Simulation summary

According to r2SCAN meta-GGA, orthorhombic PbSnSTe (space group Pmm2, #25) ((001) plane strained biaxially by +1%, remaining dimensions unchanged) has an energy difference ΔE with respect to the unstrained lattice of 1.877 meV atom⁻¹ and an average in-plane stress (tensile positive) of 0.981 GPa.

According to DFT (PBE), orthorhombic GeTiO<sub>3</sub> (space group Amm2, #38) (under an applied pressure of 8 GPa) has an atomic volume of 11.7 Å^3/atom.

As measured, unstrained MnS (F-43m) has a volume of 21.95 Å³/atom (diffraction). According to SevenNet-0 (machine-learned potential), rhombohedral manganese sulfide (space group R-3m, #166) (ε<sub>biax</sub> = +0.8% in the (0001) plane) has an atomic volume of 17.0 Å^3/atom.

According to rev-vdW-DF2, rhombohedral Tl<sub>2</sub>GeCl<sub>3</sub>I<sub>3</sub> (space group R3m, #160) (ε<sub>biax</sub> = +1.5% in the (0001) plane) has an atomic volume of 33.2 Å^3/atom.

At the RPBE level, RuNiAl2 (space group P4/mmm) (+2% biaxial strain in the (110) plane) shows an atomic volume of 13.5 Å^3/atom.

According to DFT (PBE), tetragonal Co<sub>2</sub>GaAl (space group P4/mmm, #123) ((100) plane strained biaxially by +1.6%, remaining dimensions unchanged) (remark: without LO-TO splitting) has a highest phonon wavenumber at q = 0 (without LO–TO splitting) of 331 cm⁻¹.

According to DFT (PBEsol), cubic GeNiSi (space group F-43m, #216) (ε<sub>biax</sub> = -1% in the (001) plane) has an atomic volume of 14.1 Å^3/atom.

At the DFT (PBE) level, monoclinic MgGeSn<sub>2</sub>N<sub>4</sub> (space group C2, #5) (strained +1.5% in shear between [001] and [010]) shows an average electron effective mass of 0.46 m0.

According to DFT (PBEsol), rhombohedral SrMgSe<sub>2</sub> (space group R-3m, #166) ((0001) plane strained biaxially by +1.5%, remaining dimensions unchanged) (remark: without LO-TO splitting) has a highest phonon wavenumber at q = 0 (without LO–TO splitting) of 244 cm⁻¹.

At the PET-OMAD-S (machine-learned potential) level, orthorhombic TiNbCu<sub>6</sub> (space group Pmm2, #25) shows a bulk elastic modulus of 155 GPa.

At the SevenNet-0 (machine-learned potential) level, monoclinic Sn<sub>3</sub>Ge<sub>8</sub>Si<sub>3</sub> (space group Cm, #8) shows a softest optical mode frequency at q = 0 (negative if unstable) of 27.28 cm⁻¹.

At the DFT (PBE) level, rhombohedral Li<sub>8</sub>WO<sub>6</sub> (space group R-3, #148) shows an atomic volume of 8.7 Å^3/atom.

Experiment gives CsBrF6 (R-3) a volume of 17.48 Å³/atom (diffraction). According to SevenNet-l3i5 (machine-learned potential), rhombohedral cesium hexafluorobromate (space group R-3, #148) has an atomic volume of 18.9 Å^3/atom.

According to r2SCAN+rVV10, orthorhombic Ni<sub>3</sub>Cu<sub>3</sub>Si<sub>2</sub> (space group Pmm2, #25) has a density of states within about 0.2 eV of the Fermi energy of 0.475 states/eV per atom.

At the DFT (PBE) level, MgBeSe2 (space group P63mc) (remark: without LO-TO splitting) shows a highest phonon wavenumber at q = 0 (without LO–TO splitting) of 534 cm⁻¹.

At the DFT (PBE) level, orthorhombic ScMnCo (space group Amm2, #38) (ε<sub>biax</sub> = -2% in the (100) plane) shows an atomic volume of 13.5 Å^3/atom.